Computed values

Calculations on Re3FePdNi3 (space group P4mm, tetragonal) with GGA-PBEsol yield a ΔEf of 0.07 eV atom⁻¹. With r²SCAN+D3(BJ), we obtain for ZrSnS2Se2 (space group P-3m1, trigonal) a computed electronic band gap of 0.95 eV. Calculations on Mn3Cu2IrSi6 (space group C2/m) with r²SCAN+rVV10 yield a cell volume per atom of 11.4 Å3/atom. Calculations on NpAlGa (space group P6/mmm) (P6/mmm order with 40% unlike pairs) with PBEsol+SOC yield an average DOS within approximately ±0.4 eV of the Fermi level of 1.354 states/eV per atom, a largest local spin magnetic moment μ_spin of 3.057 μ_B, a largest magnitude of the atomic orbital moment μL of 2.430 μ_B and a total energy minus that of the P6/mmm configuration in which 20% of pairs are unlike of -0.486 meV/atom. Calculations on CrSnS2 (space group R-3m, rhombohedral) (up-up-down spin configuration) with optPBE-vdW yield an average DOS within approximately ±0.4 eV of the Fermi level of 0.552 states/eV per atom, an electron spin polarization in an energy window around EF of 20.73 %, a largest local spin magnetic moment μ_spin of 2.780 μ_B and a ΔE relative to the FM-initialised state of 1.728 meV per Cr atom. With BLYP, we obtain for PbSnZn2Te4 (space group C2/m, monoclinic) (remark: doubtful: it includes the strain energy of another functional's geometry) a ΔEf of -0.24 eV atom⁻¹. With SevenNet-0 (machine-learned potential), we obtain for SnTiCl6 (space group Fm-3m) a softest optical mode frequency at q = 0 (negative if unstable) of -86.61 cm-1. With r²SCAN, we obtain for Nb3CrC2N2 (space group P3m1, trigonal) (ferromagnetic) a magnetic moment of 0.25 Bohr magnetons per atom. With GGA-PBEsol, we obtain for CuZr (space group Pm-3m) (+4.5% uniaxial strain along [111]) an average DOS within approximately ±0.2 eV of the Fermi level of 1.381 states/eV per atom, an average Fermi velocity of 2.972 10⁵ m/s, a strain energy of 11.07 meV/atom and a uniaxial stress σ (positive in tension) of 4.614 GPa. Calculations on SnS (space group P21/m) with r²SCAN+rVV10 yield a minimum first-shell distance around Sn of 2.625 Å and a largest Sn–ligand distance in the first coordination shell of 3.219 Å. With GGA-PBEsol, we obtain for RhCo3Ni2 (space group Amm2, orthorhombic) a largest Ni–ligand distance in the first coordination shell of 2.599 Å. With r²SCAN-L, we obtain for In4SSe5 (space group C2/m) an average DOS within approximately ±0.2 eV of the Fermi level of 0.088 states/eV per atom. With PBEsol+D3, we obtain for C20H12Cl2N4O4 (space group Cc) a computed smallest direct gap of 1.362 eV. Calculations on ScAuAg (space group I4mm, tetragonal) with GGA-PBEsol yield a softest optical mode frequency at q = 0 (negative if unstable) of 115.0 cm-1. Calculations on ZrTaGaC (space group P-3m1, trigonal) (P-3m1-ordered, unlike-pair fraction 17%) with r²SCAN (remark: doubtful) yield a total energy minus that of the P-3m1 configuration in which 0% of pairs are unlike of -18.48 meV/atom. Calculations on SrPtH4 (space group Immm, orthorhombic) with LDA yield a me* of 0.25 m_0. With GGA-PBEsol, we obtain for Ti5Cr3C2N2 (space group C2, monoclinic) a magnetic moment of 0.07 Bohr magnetons per atom. Calculations on Ni4Cu3 (space group I4/mmm, tetragonal) (-1.5% equibiaxial strain in (001)) with MACE-MPA-0 (machine-learned potential) yield a strain energy of 3.503 meV/atom and an average in-plane stress (σxx + σyy)/2 (tensile > 0) of -3.462 GPa. With GGA-PBEsol, we obtain for Cr2Fe3Sn3 (space group Pmmm) an average DOS within approximately ±0.2 eV of the Fermi level of 0.917 states/eV per atom, an electron spin polarization in an energy window around EF of -29.01 % and a largest local spin magnetic moment μ_spin of 2.223 μ_B. With vdW-DF2, we obtain for Mo4S6TeSe (space group Pm, monoclinic) a direction-averaged hole mass mh (harmonic mean) of 0.940 m_0. Calculations on Ge3Cl4Br2 (space group P-3m1, trigonal) with r²SCAN+rVV10 yield a me* of 0.56 m_0. With GGA-PBEsol, we obtain for TiNb4Mo (space group F-43m, cubic) an average DOS within approximately ±0.2 eV of the Fermi level of 1.067 states/eV per atom, a GH of 49.06 GPa, a Hill-averaged Young's modulus of 134.6 GPa, a C11 of 245.4 GPa, a C12 of 140.8 GPa and a C44 of 47.03 GPa. Calculations on tellurobismuthite (bismuth telluride) (uniaxial strain ∥ [0001]: +2.4%) with GFN1-xTB (tight binding) yield a cell volume per atom of 30.3 Å3/atom. Experiment gives unstrained Bi2Te3 (R-3m) a volume of 33.87 Å³/atom (diffraction). With r²SCAN, we obtain for Ti2W2CoAl7 (space group Imm2, orthorhombic) an average DOS within approximately ±0.4 eV of the Fermi level of 0.668 states/eV per atom.